DFT (PBE) run on In5P4As (Imm2) finished: compression modulus = 59 GPa
AM05 run on CdSiCS (P3m1), (11-20) surface, 6.7 Å film finished: ionization potential = 4.59 eV
DFT (PBE) run on In2AsSb (P-4m2, no. 115), mercury substitutional on indium, 1 of 16 replaced finished: lattice constant a = 4.518 Å, unit-cell parameter c = 6.454 Å, ⟨d_NN⟩ (dopant site, 4-fold coordination) = 2.759 Å, relative change in mean atomic volume = -0.309 %
DFT (PBE) run on hexagonal zinc monoselenide(10-10) surface, thickness t = 14.0 Å finished: surface formation energy = 0.28 J/m² [experiment: ZnSe (F-43m): surface energy 0.6 J/m² ((110) face, fracture energy, fracture experiments)]
DFT (PBEsol) run on SnGeSeTe(11-20) surface (R3m, no. 160), thickness t = 19.1 Å finished: conduction band minimum below the vacuum level = 4.22 eV
DFT (PBEsol) run on PdNiGeSi (Pmn21), (100) surface, 10.3 Å film finished: surface formation energy = 1.62 J/m²
WC run on Li2MgTl (Fm-3m, no. 225), zinc substitutional on thallium, 25% Zn substitution (remark: doubtful) finished: average DOS within approximately ±0.4 eV of the Fermi level = 0.347 states/eV per atom
DFT (PBEsol) run on AlB2-type hafnium diboride(11-20) surface (P6/mmm, no. 191), thickness t = 6.3 Å finished: surface formation energy = 3.96 J/m²
HSE06 hybrid DFT run on GeSi5N8 (I-4), neutral N vacancy (next to 1 Ge and 2 Si), 28-atom cell finished: calculated widest band gap in the vicinity of the Fermi level = 1.564 eV, calculated energy gap between occupied and unoccupied states = 1.222 eV, total spin magnetic moment of the cell = 1 μB, largest single-site spin moment (m_max) = 0.176 μB
rSCAN run on zinc-blende boron nitride(110) surface, thickness t = 10.2 Å finished: ionization potential = 6.95 eV
PBE0@PBE run on Li2TaNbO6 (R3, no. 146) finished: calculated energy band gap = 6.78 eV
r2SCAN+SOC run on HfNbCN (R3m), O substituting for C, 1 in 7 finished: average DOS within approximately ±0.4 eV of the Fermi level = 0.333 states/eV per atom
r2SCAN meta-GGA run on TaNb14C6N9 (Cm, no. 8) finished: average DOS within approximately ±0.4 eV of the Fermi level = 0.430 states/eV per atom
DFT (PBE) run on tausonite (strontium titanium trioxide) finished: lattice constant a = 3.937 Å [experiment: a = 3.904 Å (neutron powder diffraction)]
DFT-LDA run on HgZnSeTe (R3m), Au substituting for Hg, 14.3% Au finished: lattice constant a = 4.202 Å, unit-cell parameter c = 21.24 Å, ⟨d_NN⟩ (dopant site, 4-fold coordination) = 2.616 Å, relative change in mean atomic volume = -1.583 %
DFT (PBEsol) run on Hf2TiSiO8 (Pm, no. 6) finished: cell volume per atom = 10.8 Å³ per atom
LAK run on CdI2-type stannic selenide, 2D sheet, 3-layer slab finished: calculated smallest direct gap = 1.507 eV [experiment: bulk SnSe2 (CdI2 type, P-3m1): smallest direct gap 1.97 eV (single crystal, 77 K, allowed direct transitions, optical absorption edge)]
DFT (PBE) run on monoclinic aluminum orthoniobate(100) surface (C2/m, no. 12), thickness t = 17.5 Å finished: conduction band minimum below the vacuum level = 4.39 eV
PET-MAD-S 1.6 (machine-learned potential) run on ZnSn3Te4 (Pm-3m, no. 221) finished: cell volume per atom = 30.3 Å³ per atom
rev-vdW-DF2 run on MnBi2Se2Te2 (R3m, no. 160), 2D sheet, 1 layer thick (remark: doubtful) finished: ionization potential = 4.73 eV
r2SCAN meta-GGA run on TiCo(110) surface (Pm-3m, no. 221), thickness t = 8.3 Å (remark: doubtful) finished: average DOS within approximately ±0.2 eV of the Fermi level = 0.563 states/eV per atom, spin polarization near E_F = 26.98 %, largest single-site spin moment (m_max) = 1.204 μB
DFT (PBE) run on TiMoCo2Si2(100) surface (Pmn21, no. 31), thickness t = 7.2 Å finished: mean nearest-neighbour (NN) spacing = 2.330 Å, geometric slab thickness excluding atomic radii = 5.758 Å, shortest interatomic contact = 2.218 Å
PET-OMat-S (machine-learned potential) run on Ta2PdS6 (C2/m), sheet, 1 layer (remark: doubtful: it includes the strain energy of another functional's geometry) finished: ΔH_f = -0.86 eV atom⁻¹
DFT (PBEsol) run on HfWO4(101) surface (P4/mmm, no. 123), thickness t = 8.6 Å finished: surface formation energy = 1.08 J/m²
PBE+D3(BJ) run on gallium monoarsenide(110) surface, thickness t = 18.3 Å (remark: doubtful: it includes the strain energy of another functional's geometry) finished: surface formation energy = 0.81 J/m² [experiment: surface energy 0.76 J/m² ((110) face, fracture surface energy)]
r2SCAN+D3(BJ) run on gold(111) surface, thickness t = 11.8 Å finished: average DOS within approximately ±0.2 eV of the Fermi level = 0.291 states/eV per atom
revTPSS run on Sr4Ca4Sn3Ge (Pm, no. 6) finished: hole eff. mass (directional harmonic avg.) = 0.351 m0
DFT (PBEsol) run on LiAlH4 (P-43m), (110) surface, 8.5 Å film finished: surface formation energy = 0.23 J/m²
r2SCAN meta-GGA run on MgAg2La, slab model of the (110) surface, about 10 Å thick, orientation given in the ordered crystal's axes, with lead in place of the outermost lanthanum finished: average DOS within approximately ±0.2 eV of the Fermi level = 0.293 states/eV per atom
vdW-DF run on CuAlCr4S8 (F-43m, no. 216), neutral carbon interstitial defect, pure-element reservoirs, 28-atom supercell (remark: doubtful: it includes the strain energy of another functional's geometry) finished: E_f = 3.96 eV
DFT (PBE) run on Sr2ZrTiO6(100) surface (I4/m, no. 87), thickness t = 11.2 Å finished: ionization potential = 6.10 eV
DFT (PBE) run on InN (F-43m) finished: G_Hill = 51.70 GPa, polycrystalline Young's modulus (Hill) = 135.8 GPa, C11 = 159.2 GPa, C12 = 102.6 GPa, C44 = 77.33 GPa, isotropic Poisson ratio (VRH) = 0.314